DFT results

- AgCuSe4ZnZr (C2, No. 5): r²SCAN strong optical absorption onset E_onset at 10 μm⁻¹ 2.048 eV, R(589 nm) 35.11 %, index of refraction at 589 nm 3.814, optical constant k at λ = 589 nm 0.581, index of refraction at 193 nm 1.858, optical constant k at λ = 193 nm 1.404
- S4SiSn3Te4 (P1, No. 1): rev-vdW-DF2 strong optical absorption onset E_onset at 10 μm⁻¹ 1.267 eV, R(589 nm) 35.68 %, index of refraction at 589 nm 3.344, optical constant k at λ = 589 nm 1.387, index of refraction at 193 nm 1.674, optical constant k at λ = 193 nm 1.826
- Cu2HgSe2SiTe2 (Aem2, No. 39): GGA-PBEsol strong optical absorption onset E_onset at 10 μm⁻¹ 1.197 eV, R(589 nm) 35.14 %, index of refraction at 589 nm 3.123, optical constant k at λ = 589 nm 1.503, index of refraction at 193 nm 1.691, optical constant k at λ = 193 nm 2.179
- Br4CuGa (C2, No. 5): HSE strong optical absorption onset E_onset at 10 μm⁻¹ 3.937 eV, R(589 nm) 11.70 %, index of refraction at 589 nm 2.040, optical constant k at λ = 589 nm 0.000, index of refraction at 193 nm 2.200, optical constant k at λ = 193 nm 0.735
- Ba4Ge3N8Si (P-4, No. 81): r²SCAN strong optical absorption onset E_onset at 10 μm⁻¹ 3.647 eV, R(589 nm) 18.79 %, index of refraction at 589 nm 2.530, optical constant k at λ = 589 nm 0.000, index of refraction at 193 nm 2.339, optical constant k at λ = 193 nm 1.365
- Mg3SSe3Sn (Cm, No. 8): r²SCAN strong optical absorption onset E_onset at 10 μm⁻¹ 2.427 eV, R(589 nm) 30.92 %, index of refraction at 589 nm 3.505, optical constant k at λ = 589 nm 0.009, index of refraction at 193 nm 1.809, optical constant k at λ = 193 nm 1.815
- As5S3SbSe6 (Cm, No. 8): HSE06+D3(BJ) strong optical absorption onset E_onset at 10 μm⁻¹ 1.474 eV, R(589 nm) 53.76 %, index of refraction at 589 nm 5.641, optical constant k at λ = 589 nm 2.166, index of refraction at 193 nm 0.715, optical constant k at λ = 193 nm 1.862
- CaH4O6Se (C2/c, No. 15): r²SCAN strong optical absorption onset E_onset at 10 μm⁻¹ 5.815 eV, R(589 nm) 6.279 %, index of refraction at 589 nm 1.669, optical constant k at λ = 589 nm 0.000, index of refraction at 193 nm 1.976, optical constant k at λ = 193 nm 0.306
- CdO3Sn (R-3c, No. 167): DD-r2SCANH strong optical absorption onset E_onset at 10 μm⁻¹ 4.381 eV, R(589 nm) 10.64 %, index of refraction at 589 nm 1.968, optical constant k at λ = 589 nm 0.000, index of refraction at 193 nm 2.129, optical constant k at λ = 193 nm 0.391
- Ag2SSiTe2 (Cmc2_1, No. 36): GGA-PBEsol strong optical absorption onset E_onset at 10 μm⁻¹ 1.359 eV, R(589 nm) 35.11 %, index of refraction at 589 nm 3.529, optical constant k at λ = 589 nm 1.115, index of refraction at 193 nm 1.599, optical constant k at λ = 193 nm 1.906
- Al5AsGaP5 (R3, No. 146): r²SCAN strong optical absorption onset E_onset at 10 μm⁻¹ 3.484 eV, R(589 nm) 26.38 %, index of refraction at 589 nm 3.112, optical constant k at λ = 589 nm 0.000, index of refraction at 193 nm 1.673, optical constant k at λ = 193 nm 2.980
- MgZnHf2N4 (C2): r²SCAN strong optical absorption onset E_onset at 10 μm⁻¹ 3.898 eV, R(589 nm) 19.02 %, index of refraction at 589 nm 2.547, optical constant k at λ = 589 nm 0.000, index of refraction at 193 nm 2.612, optical constant k at λ = 193 nm 1.867
- Mg3SSnTe3 (Cm, No. 8): MN15 strong optical absorption onset E_onset at 10 μm⁻¹ 3.358 eV, R(589 nm) 26.08 %, index of refraction at 589 nm 3.087, optical constant k at λ = 589 nm 0.000, index of refraction at 193 nm 2.089, optical constant k at λ = 193 nm 2.523
- MoO16W3Zr2 (P1, No. 1): HSE strong optical absorption onset E_onset at 10 μm⁻¹ 4.955 eV, R(589 nm) 13.96 %, index of refraction at 589 nm 2.193, optical constant k at λ = 589 nm 0.000, index of refraction at 193 nm 2.703, optical constant k at λ = 193 nm 1.246
- Mg8SSe5Sn2Te4 (Pm, No. 6): HSE03 strong optical absorption onset E_onset at 10 μm⁻¹ 2.188 eV, R(589 nm) 35.51 %, index of refraction at 589 nm 3.928, optical constant k at λ = 589 nm 0.281, index of refraction at 193 nm 2.002, optical constant k at λ = 193 nm 2.165
- Al4S2SeTe (Cm, No. 8): HSE06+D3(BJ) strong optical absorption onset E_onset at 10 μm⁻¹ 3.289 eV, R(589 nm) 20.99 %, index of refraction at 589 nm 2.691, optical constant k at λ = 589 nm 0.004, index of refraction at 193 nm 2.413, optical constant k at λ = 193 nm 2.418
- LuO8Ta2Y (I-4, No. 82): TASK strong optical absorption onset E_onset at 10 μm⁻¹ 5.879 eV, R(589 nm) 11.54 %, index of refraction at 589 nm 2.029, optical constant k at λ = 589 nm 0.000, index of refraction at 193 nm 2.815, optical constant k at λ = 193 nm 0.804
- Cl4I2K2Te (I4/mmm, No. 139): GGA-PBEsol strong optical absorption onset E_onset at 10 μm⁻¹ 2.147 eV, R(589 nm) 29.20 %, index of refraction at 589 nm 3.320, optical constant k at λ = 589 nm 0.308, index of refraction at 193 nm 1.825, optical constant k at λ = 193 nm 0.499
- O2Sb2Se3Sr2 (C2/m, No. 12): GGA-PBEsol strong optical absorption onset E_onset at 10 μm⁻¹ 1.461 eV, R(589 nm) 45.21 %, index of refraction at 589 nm 4.024, optical constant k at λ = 589 nm 2.033, index of refraction at 193 nm 1.857, optical constant k at λ = 193 nm 1.548
- Al2K2SSe3 (P1, No. 1): HSE strong optical absorption onset E_onset at 10 μm⁻¹ 4.960 eV, R(589 nm) 11.10 %, index of refraction at 589 nm 1.999, optical constant k at λ = 589 nm 0.000, index of refraction at 193 nm 2.563, optical constant k at λ = 193 nm 1.120
- GaIn2N3 (Cc, No. 9): GGA-PBEsol strong optical absorption onset E_onset at 10 μm⁻¹ 1.954 eV, R(589 nm) 22.13 %, index of refraction at 589 nm 2.665, optical constant k at λ = 589 nm 0.508, index of refraction at 193 nm 2.115, optical constant k at λ = 193 nm 1.422
- La3LuO24W6 (P1, No. 1): HSE strong optical absorption onset E_onset at 10 μm⁻¹ 5.512 eV, R(589 nm) 11.71 %, index of refraction at 589 nm 2.040, optical constant k at λ = 589 nm 0.000, index of refraction at 193 nm 2.724, optical constant k at λ = 193 nm 0.923
- AgFrLi2S2 (C2/m, No. 12): PBE0 strong optical absorption onset E_onset at 10 μm⁻¹ 4.655 eV, R(589 nm) 8.644 %, index of refraction at 589 nm 1.833, optical constant k at λ = 589 nm 0.000, index of refraction at 193 nm 1.966, optical constant k at λ = 193 nm 1.158
- Cs2O4Rb2Rh (Cm, No. 8): HSE strong optical absorption onset E_onset at 10 μm⁻¹ 2.728 eV, R(589 nm) 12.68 %, index of refraction at 589 nm 2.106, optical constant k at λ = 589 nm 0.000, index of refraction at 193 nm 2.057, optical constant k at λ = 193 nm 0.484
- SnSi3 (P1): HSE strong optical absorption onset E_onset at 10 μm⁻¹ 1.868 eV, R(589 nm) 53.50 %, index of refraction at 589 nm 6.097, optical constant k at λ = 589 nm 1.442, index of refraction at 193 nm 1.019, optical constant k at λ = 193 nm 2.761
- Ca2Pb4S2Se3Te (Pmm2, No. 25): r2SCAN-L strong optical absorption onset E_onset at 10 μm⁻¹ 1.977 eV, R(589 nm) 39.33 %, index of refraction at 589 nm 4.263, optical constant k at λ = 589 nm 0.637, index of refraction at 193 nm 0.953, optical constant k at λ = 193 nm 1.957
- B2CSe (I-42d): HSE strong optical absorption onset E_onset at 10 μm⁻¹ 4.911 eV, R(589 nm) 22.47 %, index of refraction at 589 nm 2.803, optical constant k at λ = 589 nm 0.001, index of refraction at 193 nm 4.569, optical constant k at λ = 193 nm 1.497
- GaAl2N3 (Cc): GGA-PBEsol strong optical absorption onset E_onset at 10 μm⁻¹ 4.476 eV, R(589 nm) 16.20 %, index of refraction at 589 nm 2.347, optical constant k at λ = 589 nm 0.000, index of refraction at 193 nm 3.049, optical constant k at λ = 193 nm 1.181; vs lab value: GaAl2N3 (alloy, P63mc): refractive index 2.211 (film, along c, prism coupling at 632.8 nm)
- BaSbO3 (C2/m): r²SCAN strong optical absorption onset E_onset at 10 μm⁻¹ 2.001 eV, R(589 nm) 36.59 %, index of refraction at 589 nm 3.724, optical constant k at λ = 589 nm 1.085, index of refraction at 193 nm 2.238, optical constant k at λ = 193 nm 0.777
- Hg3O14V4Zn (C2, No. 5): HSE strong optical absorption onset E_onset at 10 μm⁻¹ 3.726 eV, R(589 nm) 14.92 %, index of refraction at 589 nm 2.259, optical constant k at λ = 589 nm 0.000, index of refraction at 193 nm 2.358, optical constant k at λ = 193 nm 1.156
- Sc2InF7 (Cmmm): r²SCAN strong optical absorption onset E_onset at 10 μm⁻¹ 4.696 eV, R(589 nm) 7.307 %, index of refraction at 589 nm 1.741, optical constant k at λ = 589 nm 0.000, index of refraction at 193 nm 1.504, optical constant k at λ = 193 nm 0.880
- Ag2B2SSe3 (P1, No. 1): r²SCAN strong optical absorption onset E_onset at 10 μm⁻¹ 2.917 eV, R(589 nm) 26.78 %, index of refraction at 589 nm 3.145, optical constant k at λ = 589 nm 0.001, index of refraction at 193 nm 2.114, optical constant k at λ = 193 nm 1.815